formula & symmetry & system & theory & remark & result & experimental value \\
\hline
Au4MnHf & No. 12 & - & r2SCAN+rVV10 & - & enthalpy of formation -0.48 eV atom⁻¹ & - \\
ordered Zr1.5Ti1.5Te2 & No. 38 & under uniaxial strain of +2% in the [100] direction, other dimensions fixed & rVV10 & doubtful & density of electronic states g(E) within roughly 0.2 eV on either side of the Fermi level 0.672 states/eV per atom & - \\
GeSiCSn & No. 9 & - & HSE06 & - & d_min(Si–first shell) 1.923 Å; first-shell Si bond distance (max.) 1.923 Å & - \\
ordered CdTe0.25Se0.75 & No. 221 & - & AM05 & - & volume per atom 23.6 A^3/atom & - \\
PbZrCaO5 & No. 2 & uniaxial [100] strain of +1.2% & DD-RSH-CAM+SOC & - & computed band-gap energy 4.06 eV & - \\
ordered In0.5Al0.5S & No. 140 & - & r2SCAN & - & bulk modulus K 41 GPa & - \\
PbCdSn2Se4 & P2/m & -0.8% biaxial strain in the (001) plane & PET-OMAD-S (machine-learned potential) & - & frequency of the lowest Γ-point optical mode (negative values denote imaginary frequencies) 33.11 1/cm & - \\
ordered PbSnSeTe0.5S0.5 & No. 8 & uniaxial [010] strain of +0.8% & PBEsol & - & energy relative to the unstrained structure 0.319 meV/atom; uniaxial tensile stress (negative in compression) 0.455 GPa & - \\
ordered In0.5Al0.5BN2 & No. 6 & using the GaAlB2N4 cell parameters & evGW@r2SCAN & - & computed band-gap energy 4.54 eV & - \\
SnZrO4 & No. 119 & +0.8% equibiaxial strain in (001) & PBEsol & - & frequency of the lowest Γ-point optical mode (negative values denote imaginary frequencies) 137.3 1/cm; directionally averaged lattice thermal conductivity κ_L at 300 K 18.05 W/(m·K); basal-plane (⊥ c) lattice thermal conductivity at T = 300 K 21.70 W/(m·K); c-axis lattice thermal conductivity at 300 K 10.74 W/(m·K); isotopically pure lattice thermal conductivity κ_pure at 300 K, averaged over x, y and z 18.37 W/(m·K) & - \\
ordered Sn0.25Ge0.125Si0.625 & No. 35 & - & PBEsol & - & frequency of the lowest Γ-point optical mode (negative values denote imaginary frequencies) 61.31 1/cm; directionally averaged lattice thermal conductivity κ_L at 300 K 29.50 W/(m·K); isotopically pure lattice thermal conductivity κ_pure at 300 K, averaged over x, y and z 33.15 W/(m·K) & - \\
Al5Sb3As2 & Cm & +2.25% biaxial strain in the (001) plane, other dimensions held & r2SCAN & without LO-TO splitting & highest optical phonon frequency at Γ 331 1/cm & - \\
Y2Ge & R-3m & - & PET-OMat-S (machine-learned potential) & doubtful: it relaxed to a cell whose proportions differ from the given one's by over 8% & frequency of the lowest Γ-point optical mode (negative values denote imaginary frequencies) 134.6 1/cm & - \\
Ga2SeS & R3m & - & GAM & doubtful: it includes the strain energy of another functional's geometry & enthalpy of formation -0.50 eV atom⁻¹ & - \\
Ge4C & No. 12 & - & LDA & - & volume per atom 17.2 A^3/atom & - \\
B2PAs & No. 115 & -0.75% equibiaxial strain in (100) & DD-r2SCANH & - & computed band-gap energy 1.79 eV & - \\
SnHgCu2S2Te2 & No. 5 & - & r2SCAN & - & volume per atom 25.5 A^3/atom & - \\
AlW2 & No. 139 & - & r2SCAN & - & lattice parameter a 3.261 Å; c lattice constant 8.769 Å; density 14.05 g/cc; average distance from each atom to its closest neighbor 2.695 Å; mean interatomic distance between aluminum and its 10 nearest neighbouring atoms 2.785 Å & - \\
V5Al & Cmmm & - & PBEsol & - & frequency of the lowest Γ-point optical mode (negative values denote imaginary frequencies) 146.2 1/cm; λ_ep 0.767; conduction-electron mean free path at 300 K 2.013 nm & - \\
BiSbSe2Te & No. 11 & - & HSE06+D3(BJ) & without LO-TO splitting & highest optical phonon frequency at Γ 196 1/cm & BiSbSe2Te (alloy, R-3m): highest zone-centre phonon 186.6 cm⁻¹ (5 K, Raman) \\
BaPbSSe & R3m & - & LDA & - & volume per atom 29.4 A^3/atom & - \\
SnAg2 & No. 2 & - & PBEsol & - & lattice parameter a 4.222 Å; unit-cell parameter b 5.233 Å; c lattice constant 5.906 Å; density 9.681 g/cc; average distance from each atom to its closest neighbor 2.911 Å; mean interatomic distance between tin and its 12 nearest neighbouring atoms 3.023 Å & - \\
InYO2 & P63/mmc & - & LDA & - & bulk modulus K 120 GPa & - \\
Ti3TaC2 & No. 6 & using the HfTi3C2 cell parameters & PBEsol & - & electron-phonon resistivity at 300 K 35.1 μΩ-cm & - \\
WNbSSe3 & No. 156 & -0.8% equibiaxial strain in (0001) & r2SCAN+D3(BJ) & - & frequency of the lowest Γ-point optical mode (negative values denote imaginary frequencies) 23.49 1/cm & - \\
In4N2PSb & No. 156 & using the In4N2PAs cell parameters & HSE06 & - & computed band-gap energy 0.00 eV & - \\
TiWNb2C4 & No. 8 & - & HISS+SOC & - & density of electronic states g(E) within roughly 0.2 eV on either side of the Fermi level 0.265 states/eV per atom & - \\
HfO2 & Pca21 & - & HSE06+BSE & - & binding energy of the first direct exciton 0.710 eV; E_X (lowest bright state) 5.546 eV; index of refraction n at a wavelength of 589 nm accounting for electron-hole attraction 2.155 & HfO2 (phase not stated): refractive index 1.95 (infrared) \\
WNb2C2 & No. 160 & - & PBEsol & without LO-TO splitting & highest optical phonon frequency at Γ 646 1/cm & - \\
CoCu5 & Cmmm & - & PBEsol+DMFT & - & largest lasting magnetic moment of any d shell in the paramagnetic regime 1.266 μ_B; largest instantaneous d-shell magnetic moment 1.687 μ_B; quasiparticle mass enhancement factor m*/m_b 3.898 & - \\
FeIr7 & Fm-3m & at 15 GPa & PBEsol & not the ground state & volume per atom 13.2 A^3/atom & - \\
Nb6TiPt & Pm-3 & - & LAK & doubtful: the average over energy may be far from the value at the Fermi level itself, and can even change the other way & density of electronic states g(E) within roughly 0.2 eV on either side of the Fermi level 1.210 states/eV per atom & - \\